DFT results

Crystal  Space group  Case  Method  Remark  Result  measured
BiFO  R-3m  -  DFT-PBEsol  -  bulk modulus 82 GPa  -
CoNiV2As4  P-3m1  -  vdW-DF3-opt2  -  density of states within about 0.2 eV of the Fermi level 0.621 states/eV per atom  -
Ni3Fe  Pmmm  -  DFT-r2SCAN  -  formation energy -0.1 eV/atom  -
Cl4GaHg  P-1  +2.4% axial strain in the [100] direction  DFT (LDA)  -  energy relative to the unstrained cell 1.085 meV/atom; uniaxial stress, positive in tension 0.612 GPa  -
RbReF6  R-3m  -  DFT-PBEsol  -  volume 17 Å³/atom  -
CSe2  Pa-3  -  DFT (LDA)  doubtful: it includes the strain energy of another functional's geometry  formation energy 1.6 eV/atom  -
O9Pb3SnTi2  Pm  -  DFT-r2SCAN  -  mean distance from the Sn site to its 6 nearest neighbours 2.059 Å  -
CrNb2V  P4/mmm  -  vdW-DF3-opt1  -  volume 15 Å³/atom  -
CrO8SiY2  I-4  external pressure of 6 GPa  DFT-PBEsol  -  onset of strong absorption (10 per μm) 2.031 eV; reflectance at 589 nm 23.27 %; refractive index at 589 nm 2.739; extinction coefficient at 589 nm 0.545; refractive index at 193 nm 2.361; extinction coefficient at 193 nm 0.681  -
CuO4S  I-4  -  revTPSS  -  largest spin moment on one atom 0.654 μB  CuO4S (Pnma): ordered moment 1 μB (powder, for Cu, neutron diffraction)
Fe6Si  R-3m  external pressure of 5 GPa  DFT-PBEsol  -  density of states within about 0.2 eV of the Fermi level 0.872 states/eV per atom; spin polarisation near the Fermi level 44.20 %; largest spin moment on one atom 2.235 μB; magnetocrystalline anisotropy (positive for an easy axis) 0.036 meV/atom; magnetocrystalline anisotropy per volume (positive for an easy axis) 0.545 MJ/m³; orbital moment of the most magnetic element 0.036 μB  -
Zn2Si  Fm-3m  -  PET-OMAD-S (machine-learned potential)  -  bulk modulus 86 GPa  -
AgAlY  P6_3/mmc  -  DFT-PBEsol  doubtful: the average over energy may be far from the value at the Fermi level itself, and can even change the other way  density of states within about 0.2 eV of the Fermi level 0.657 states/eV per atom  -
Co2Ru5  C2/m  spin spiral, turn angle 120°  DFT (LDA)  -  net magnetic moment 0.0 μB/atom  -
AtCN  R3m  -  DFT (LDA)  -  bulk modulus 21 GPa  -
GeZr  Pnma  -1.5% equibiaxial strain in (001)  rMS-RPBEl  -  density of states within about 0.2 eV of the Fermi level 0.222 states/eV per atom  -
Ir2O8RuW  Cmm2  +3% axial strain in the [100] direction  DFT-r2SCAN  -  density of states within about 0.4 eV of the Fermi level 0.443 states/eV per atom  -
D022 Al3Nb  I4/mmm  +2% equibiaxial strain in (110)  DFT (LDA)  -  computed band gap 0.0 eV  unstrained Al3Nb (phase not stated): band gap 0 eV (metallic, no gap)
Al3Ni2  I4/mmm  -2.4% axial strain in the [100] direction  DFT-r2SCAN  -  volume 12 Å³/atom  -
CuInNi4  P-6m2  -  SevenNet-l3i5 (machine-learned potential)  -  lowest optical phonon at the zone centre (negative if imaginary) -99.53 cm⁻¹  -
CuIrNbRu  Pmmm  +2.4% equibiaxial strain in (001)  vdW-DF  -  density of states within about 0.2 eV of the Fermi level 0.993 states/eV per atom; mean Fermi velocity 2.809 10⁵ m/s; energy relative to the unstrained cell 15.28 meV/atom; mean in-plane stress, positive in tension 6.713 GPa  -
Al2SSe2  I4_1md  external pressure of 1 GPa  TM  -  volume 25 Å³/atom  -
Sr2AlNbO6  P4/mmm  +1% uniaxial strain along [001]  HSE12  -  computed smallest direct gap 2.970 eV  -
B2GeHgO6  R-3  -0.75% equibiaxial strain in (11-20)  DFT-r2SCAN  -  energy relative to the unstrained cell 1.109 meV/atom; mean in-plane stress, positive in tension -2.093 GPa  -